DFT results

HSE predicts that ordered In₀.₅Al₀.₅N (Pna2₁) has a formation energy of -0.70 eV per atom. PBEsol ΔSCF, scaled to measurement gives vimsite (calcium metaborate dihydrate) an estimated energy of Ce³⁺'s lowest 4f-5d absorption of 3.68 eV. r2SCAN+rVV10 gives the Li₃AlP₂(221) surface (Cmce) a surface energy of 0.69 J/m². r2SCAN+rVV10 gives monoclinic zinc molybdate a bulk modulus of 158 GPa. GGA-PBEsol predicts that Li₃Cu (Fm-3m) has a volume of 14.7 Å³ per atom. r²SCAN gives TiWFe₄BeSi (I4₁md) a net magnetic moment of 0.00 μB per atom. r²SCAN gives MgMo₆Se₈ (P-1) a shear modulus of 23 GPa and a Young's modulus of 61 GPa. r²SCAN gives Hf₃C₂Te (P6₃/mmc) a shear modulus of 120 GPa and a Young's modulus of 292 GPa.